Computed values

| compound | space group | case | method | remark | result | expt. |
|---|---|---|---|---|---|---|
| V2Te2P | - | nanosheet | WC | - | calculated bandgap energy 0.0 eV | - |
| tausonite (SrTiO3) | - | +1.5% uniaxial deformation along [111] | GW (G₀W₀@PBE) | - | calculated bandgap energy 3.3 eV | unstrained SrTiO3 (Pm-3m): band gap = 3.2 eV (powder, photoelectrochemical photocurrent spectrum) |
| tetragonal Sr2RuHfO6 | I4/m | - | PBE | - | volume per atom 13 A^3/atom | - |
| trigonal LaY2LuO6 | P3m1 | uniaxial [0001] strain of +4.5%, laterally clamped | SevenNet-0+D3(BJ) (machine-learned potential) | - | energy relative to the unstrained structure 13.21 meV/atom; uniaxial stress σ (positive in tension) 6.578 GPa | - |
| hexagonal ZnS | - | - | PBEsol | - | static k value 9 | ZnS (F-43m): static permittivity = 8.9 (300 K, oscillator fit to infrared reflectivity) |
| rhombohedral Rb2FeNiF6 | R3m | - | r2SCAN | - | magnetic moment per atom 0.2 Bohr magnetons per atom | - |
| rhombohedral Sb2Te3 | R-3m | -4.5% equibiaxial strain in (0001), other strain components zero | r2SCAN | - | calculated bandgap energy 0.0 eV | unstrained Sb2Te3 (R-3m): band gap = 0.3 eV (300 K) |
| WSe2 | - | nanosheet, lattice fixed to that of WS2 | PBEsol | - | ionization energy 5.0 eV | - |
| rhombohedral Al2PAs | R3m | - | revTPSS | - | E_f -0.5 eV per atom | - |
| Hf2SiGeO8 | I-4 | - | r2SCAN | - | calculated minimum vertical band gap 5.377 eV | - |
| hexagonal CuF | P63mc | - | AM05 | doubtful: the gap is so narrow that the bands may be crossed or inverted | calculated bandgap energy 0.1 eV | - |
| MgCd3S2Se2 | P3m1 | - | PBE | - | calculated bandgap energy 1.0 eV | - |
| WSeTe | - | sheet, +2.4% biaxial strain in its plane | MACE-MPA-0 (machine-learned potential) | - | energy relative to the unstrained structure 17.05 meV/atom; mean in-plane 2D stress (positive = tensile) 3.227 N/m | - |
| rhombohedral SrCaF4 | R-3m | - | PBE+D3(BJ) | - | volume per atom 15 A^3/atom | - |
| cubic YNi3 | Pm-3m | - | r²SCAN+rVV10 | - | volume per atom 14 A^3/atom | YNi3 (R-3m): volume = 14.57 Å³/atom (diffraction) |
| Na2TaNbO6 | P4/m | +1% biaxial strain in the (001) plane | PBE | - | energy relative to the unstrained structure 1.806 meV/atom; ⟨σ∥⟩ (tension positive) 2.680 GPa | - |
| WC-type MoN | P-6m2 | +3% biaxial strain parallel to (0001) | PET-OMat-S (machine-learned potential) | without LO-TO splitting | maximum zone-center phonon frequency (no LO-TO splitting) 390 1/cm | - |
| FeCoB2 | Pmc21 | +2.4% uniaxial strain along [001], other dimensions held | PBE | - | D(E) averaged from about 0.2 eV below to about 0.2 eV above EF 0.546 states/eV per atom; spin polarization near EF -59.49 %; maximum site-projected spin moment 1.215 μ_B; uniaxial stress σ (positive in tension) 8.631 GPa | - |
| orthorhombic Si2O3 | Cmcm | - | r²SCAN+rVV10 | doubtful: it includes the strain energy of another functional's geometry | E_f -2.1 eV per atom | - |
| Ga3As2Sb | P2/m | - | PBEsol | - | E_f 0.0 eV per atom | - |
| monoclinic CdHg5S6 | Pm | -2.25% biaxial strain parallel to (001) | PBEsol | - | calculated bandgap energy 0.0 eV | - |
| tetragonal perovskite SrRuO3 | I4/mcm | +0.5% biaxial strain parallel to (001) | PBEsol | - | volume per atom 12 A^3/atom | unstrained SrRuO3 (Pnma): volume = 12.08 Å³/atom (diffraction) |
| orthorhombic CTi2O6 | C222 | - | PBE | without LO-TO splitting | maximum zone-center phonon frequency (no LO-TO splitting) 1109 1/cm | - |
| B2 LuHg | - | - | PET-MAD-S 1.6 (machine-learned potential) | - | isotropic shear modulus μ (Hill approximation) 30.35 GPa; E_Hill 80.35 GPa; C11 98.92 GPa; C12 64.54 GPa; C44 44.39 GPa; isotropic Poisson ratio (VRH) 0.324 | - |
| monoclinic KNaCr2Se4 | C2/m | spin polarisation off | PBEsol | - | volume per atom 19 A^3/atom | - |
| trigonal Sb2TeSe | P3m1 | +2% equibiaxial strain in (0001), other strain components zero | HSEsol | doubtful: the step to a band edge, which was taken from another method's bands, may not hold here | calculated minimum vertical band gap 0.236 eV | - |
| cubic CuAlCr4S8 | F-43m | -1% biaxial strain parallel to (111) | PBEsol | - | magnetic moment per atom 0.9 Bohr magnetons per atom | - |
| rhombohedral Sr2CaGa3Ge3H3 | R3 | - | PBEsol | doubtful | mean nearest-neighbour distance 2.099 Å | - |
| rhombohedral Al2PSb | R-3m | - | WC+SOC | - | DOS at the Fermi level 0.369 states/eV per atom | - |
| hexagonal Zr4AlInN2 | P-6m2 | - | PBEsol | - | E_f -1.2 eV per atom | - |
| FeMoPBi | Pm | - | r2SCAN | doubtful: it includes the strain energy of another functional's geometry | E_f 0.1 eV per atom | - |
| O3-NaScO2 | R-3m | uniaxial [0001] strain of +2.4%, laterally clamped | PBE | - | energy relative to the unstrained structure 3.253 meV/atom; uniaxial stress σ (positive in tension) 3.873 GPa | - |